DFT results

formula & symmetry & case & functional & result & lab value \\
\hline
Y6BiO12 & R-3 & - & r2SCAN & maximum local magnetic moment 0.16 μ_B; magnetization 0.04 T; absolute value of the spin polarization at E$_{F}$ 100 %; energy of the lowest non-ferromagnetic order relative to the ferromagnetic state 14 meV per magnetic atom & - \\
molybdenum(IV) telluride (MoTe$_{2}$) & R3m, No. 160 & - & PBEsol, with the gap widened to HSE06's & optical dielectric constant ε$_{∞}$ with the gap opened to match HSE06 16.6; total (electronic + ionic) dielectric constant with the gap shifted to that of HSE06 18.0 & - \\
scandium iridium carbide (Sc$_{3}$IrC$_{4}$) & C2/m, No. 12 & - & r2SCAN & net spin moment 0.00 μ_B/atom & - \\
chalcopyrite copper aluminium disulphide & I$\bar{4}$2d, No. 122 & - & PBEsol, at 300 K with vibrations & PBEsol volume at 300 K including vibrational effects 18.22 Å3/atom & volume 18.38 Å³/atom (diffraction) \\
scandium rhenium carbide (Sc$_{5}$Re$_{2}$C$_{7}$) & Cmmm, No. 65 & - & r2SCAN & K$_{0}$ 190 GPa & - \\
lanthanum molybdenum nitride (LaMoN$_{3}$) & C2/c, No. 15 & - & r²SCAN with the gap of HSE06, with independent particles & maximum principal long-wavelength index of refraction 2.79; single-oscillator energy E$_{0}$ 5.4 eV & - \\
scandium hafnium antimonide (ScHfSb) & P4/nmm, No. 129 & - & r²SCAN+rVV10 & crystallographic density D$_{x}$ 8.46 g/cm3; ΔE vs. competing phases 12 meV atom⁻¹; cohesion energy 5.34 eV atom⁻¹; N(E$_{F}$) 0.81 per eV per atom & - \\
RbSbTeO$_{6}$ & P312, No. 149 & - & r2SCAN & cell volume per atom 16.9 Å3/atom & - \\
yttrium aluminum germanide (YAl$_{3}$Ge$_{3}$) & Cmc2$_{1}$, No. 36 & - & r2SCAN & cell volume per atom 21.6 Å3/atom & - \\
Ag-Au-Sn compound Ag$_{3}$Au$_{2}$Sn & Fddd, No. 70 & - & PBEsol & crystallographic density D$_{x}$ 13.08 g/cm3; ΔE vs. competing phases 28 meV atom⁻¹; N(E$_{F}$) 0.27 per eV per atom & - \\
Ba4Au3Si20 & Pm-3n & (110) surface & r2SCAN & electron work function 3.82 eV & - \\
barium indium telluride (BaIn$_{2}$Te$_{4}$) & Cccm, No. 66 & - & r²SCAN+rVV10 & crystallographic density D$_{x}$ 5.51 g/cm3; ΔE vs. competing phases -56 meV atom⁻¹; cohesion energy 3.46 eV atom⁻¹ & - \\
Mg3PtAl3Ge2 & P-62m & - & PBEsol & K$_{0}$ 86 GPa & - \\
cerium zirconium oxide (Ce$_{7}$ZrO$_{16}$) & P4/mmm, No. 123 & - & r2SCAN & formation energy per atom -3.70 eV atom⁻¹ & - \\
magnesium indium gallium oxide (MgInGaO$_{4}$) & R3m, No. 160 & - & r²SCANh, of the electrons alone, at long wavelengths & linear birefringence 0.056; real part of the refractive index 1.873 & - \\
strontium vanadium oxide (SrV$_{4}$O$_{10}$) & P$\bar{1}$, No. 2 & - & r²SCAN+DMFT at 600 K with no U on the anions & optical absorption edge of the insulator at α = 5 μm⁻¹ from dynamical mean-field theory 1.1 eV; DMFT solar absorptance of a 200 nm film 60 %; absorption coefficient at a wavelength of 633 nm from dynamical mean-field theory 7.4 per μm; DMFT reflectance at 633 nm 15 % & - \\